Calculated properties

| formula | space group | experiment | method | volume per atom [Å3/atom] |
|---|---|---|---|---|
| Co2Ni5Ir | Immm | - | r²SCAN | 11.2 |
| Y4CoAg3 | P4/mmm | - | r²SCAN | 22.8 |
| MgAl2S4 | I-4 | MgAl2S4 (Pnma): volume 19.10 Å³/atom (diffraction) | r²SCAN | 22.1 |
| monoclinic Sr2InGa2 | No. 12 | - | r²SCAN | 28.3 |